- ordered Mg0.2Cd0.8O (R3m): MACE-MPA-0 (machine-learned potential) (remark: without LO-TO splitting) highest Γ-point phonon frequency 535 1/cm
- Al3N2P (P3m1): PET-OMat-S (machine-learned potential) (remark: without LO-TO splitting) highest Γ-point phonon frequency 764 1/cm
- TaNbAsP (Imm2), at 10 GPa: MACE-MPA-0 (machine-learned potential) mean atomic volume 15.8 Å³/atom
- NbReSSe3 (P3m1): PBE+D3(BJ) density 7.769 g/cm^3, mean nearest-neighbor separation 2.508 Å, lattice parameter along the a axis 3.343 Å, c 12.11 Å, Nb-site bond length averaged over the 6 nearest neighbours 2.575 Å
- CuO (Fm-3m): PBE compression modulus 178 GPa
- NaSi2N3 (Cmc21), +3.38% shear deformation between [100] and [001]: HSE06@PBE calculated smallest valence-to-conduction band gap at the same k-point 5.786 eV
- LaNi4Cu (P-6m2), +1.5% uniaxial strain along [0001]: PBEsol (remark: doubtful) total magnetic moment per atom 0.07 μ_B/atom
- HfZrSiGeO8 (I-4): PBEsol calculated bandgap energy 3.98 eV
- SiGeSeS3 (P1): PBE calculated smallest valence-to-conduction band gap at the same k-point 2.000 eV
- IrCo3 (Pmm2): BLYP average DOS within approximately ±0.2 eV of the Fermi level 1.157 states/eV per atom, average band velocity magnitude at EF 2.736 10⁵ m/s, spin polarization near EF -26.74 %, maximum atom-resolved spin moment 1.793 Bohr magnetons
- ordered SnS1.5Se0.5, 2D sheet: PBE (remark: doubtful) electron affinity χ 4.95 eV
- Al3As2Sb (Imm2): PBE (remark: doubtful) mh* (harmonic average over directions) 0.219 m_0
- RuNiPtAl2 (I4mm): PBE E_f -0.32 eV atom⁻¹
- Nb2CAs MAX phase (P63/mmc), +1.5% (0001) biaxial strain, out-of-plane dimension fixed: LDA (VWN) calculated bandgap energy 0.00 eV; vs lab value: unstrained Nb2CAs (P63/mmc): band gap 0 eV (a metal, no gap)
- ordered Mo0.5W0.5O3 (Amm2), biaxially strained by +0.8% in the (001) plane: r2SCAN electron effective mass m* 0.44 m_0
- Si2CO6 (C2): PBEsol lattice parameter along the a axis 7.567 Å, cell length b 4.844 Å, c 5.090 Å, density 2.923 g/cm^3, mean nearest-neighbor separation 1.488 Å, cell angle beta (conventional cell) 91.15 deg